{"formula": "BiAsSb2S6", "sg": "Cm, No. 8", "xc": "PET-OMat-S+D3(BJ) (machine-learned potential)", "formation energy per atom [eV/atom]": -0.30}
{"formula": "HfTiSi4", "sg": "Amm2", "case": "Ga substituting for Si (site 3 of 4), 25% Ga", "xc": "vdW-DF", "N(E) within ~0.4 eV of EF [states/eV per atom]": 0.308}
{"formula": "Al2NP", "sg": "R3m, No. 160", "case": "Ge_P center, 1 in every 7 substituted", "xc": "PBE+D3(BJ)", "lattice parameter a [angstrom]": 3.442, "c-axis length [angstrom]": 17.75, "average distance from the dopant site to its 4 nearest neighbors [angstrom]": 2.413, "lattice volume change on a per-atom basis [%]": -1.716}
{"formula": "CdI2-type germanium diiodide", "case": "nanosheet, 2L", "xc": "r²SCAN+rVV10", "electron affinity (EA) [eV]": 3.66}
{"formula": "Zr-Ag compound Zr2Ag", "sg": "I4/mmm, No. 139", "case": "(001) surface, thickness t = 11.9 Å", "xc": "r²SCAN", "N(E) within ~0.2 eV of EF [states/eV per atom]": 1.224}
{"formula": "Ti3MoN2 (titanium molybdenum nitride)", "sg": "Imm2, No. 44", "xc": "GGA-PBEsol", "N(E) within ~0.2 eV of EF [states/eV per atom]": 0.697}
{"formula": "YbC6 (ytterbium carbide)", "sg": "P63/mmc, No. 194", "case": "V_Yb^{0} center, 56-site supercell, μ_C at the C-rich limit", "xc": "RPBE", "remark": "doubtful: it includes the strain energy of another functional's geometry", "defect formation energy [eV]": -0.94}
{"formula": "PtAl2", "sg": "I4/mcm", "xc": "PET-MAD-S 1.6 (machine-learned potential)", "atomic volume [Å^3/atom]": 16.2, "experiment": "PtAl2 (Fm-3m): volume = 17.20 Å³/atom (diffraction)"}
{"formula": "TaSnTe4 (tantalum tin telluride)", "sg": "P2/m, No. 10", "case": "nanosheet, 1-layer slab", "xc": "PET-OMAD-S (machine-learned potential)", "remark": "doubtful: it includes the strain energy of another functional's geometry", "formation energy per atom [eV/atom]": -0.17}
{"formula": "Ag-Pt-Au compound AgPt3Au2", "sg": "C2, No. 5", "case": "(100) surface, thickness t = 7.0 Å", "xc": "EAM (force field)", "surface energy per unit area [J/m^2]": 1.39}
{"formula": "FeNiF4", "sg": "Cmmm", "case": "neutral H interstitial, 24-atom cell", "xc": "GGA-PBE", "displacement d_max of the most displaced host atom [angstrom]": 0.539}
{"formula": "InGa2Al3P6 (indium gallium aluminum phosphide)", "sg": "P31m, No. 157", "case": "V_Al^{0} center, supercell size: 36 atoms, reference: pure elements", "xc": "BLYP", "remark": "doubtful: it includes the strain energy of another functional's geometry", "defect formation energy [eV]": 4.87}
{"formula": "Pt3SSe5", "sg": "R3, No. 146", "case": "nanosheet, 2L", "xc": "LDA", "remark": "doubtful", "electron affinity (EA) [eV]": 5.06}
{"formula": "Pb2SnS3 (lead tin sulfide)", "sg": "P21/m, No. 11", "case": "(010) surface, thickness t = 8.4 Å", "xc": "TPSS", "remark": "doubtful: it includes the strain energy of another functional's geometry", "surface energy per unit area [J/m^2]": 0.20}
{"formula": "ordered GeS0.25Te0.75", "sg": "Cm, No. 8", "case": "H_i^{0} center, supercell size: 32 atoms, reference: pure elements", "xc": "rev-vdW-DF2", "remark": "doubtful: it includes the strain energy of another functional's geometry", "defect formation energy [eV]": 1.16}
{"formula": "Au-Cd-Hf-Sn compound Au2CdHfSn2", "sg": "R3m, No. 160", "xc": "GGA-PBE", "N(E) within ~0.2 eV of EF [states/eV per atom]": 0.242}
{"formula": "TaNbW2S8", "case": "neutral Ta-on-W antisite in a sheet, 36-atom cell", "xc": "rev-vdW-DF2", "N(E) within ~0.4 eV of EF [states/eV per atom]": 0.428}
{"formula": "CSi3", "sg": "R3m", "case": "neutral Si vacancy (next to 3 C), 28-atom cell, Si-rich", "xc": "PET-OMat-S (machine-learned potential)", "defect formation energy [eV]": -0.36}
{"formula": "Ge3Si3N8", "sg": "P-6", "case": "B substituting for Si, 1 in 6", "xc": "LDA", "calculated largest gap near EF [eV]": 3.431, "calculated energy gap between occupied and unoccupied states [eV]": 0.000}
{"formula": "Sc4Y2AlGaN8", "sg": "Fmmm, No. 69", "xc": "SCAN", "remark": "doubtful", "conduction-band effective mass [mₑ]": 0.34}
{"formula": "Hf4Co7Ge6 (hafnium cobalt germanide)", "sg": "Im-3m, No. 229", "case": "Ti_Hf center, 12.5% Ti substitution", "xc": "AM05", "N(E) within ~0.4 eV of EF [states/eV per atom]": 0.476}
{"formula": "HfTi2TaSi8 (hafnium titanium tantalum silicide)", "sg": "Pm, No. 6", "case": "Pb_Ti center (site 2 of 2), 1 in every 4 substituted", "xc": "PET-MAD-S 1.6 (machine-learned potential)", "energy of substitution [eV]": 6.05}
{"formula": "CoNi2Si6 (cobalt nickel silicide)", "sg": "P-3m1, No. 164", "case": "Au_Co center, 1 in every 4 substituted", "xc": "GGA-PBE", "remark": "doubtful", "energy of substitution [eV]": 2.90}
{"formula": "antimony triselenide (Sb2Se3)", "sg": "Pnma, No. 62", "case": "nanosheet, 1-layer slab", "xc": "HSE06@PBE", "calculated electronic band gap [eV]": 1.33, "experiment": "bulk Sb2Se3 (Pnma): band gap = 1.2 eV (300 K)"}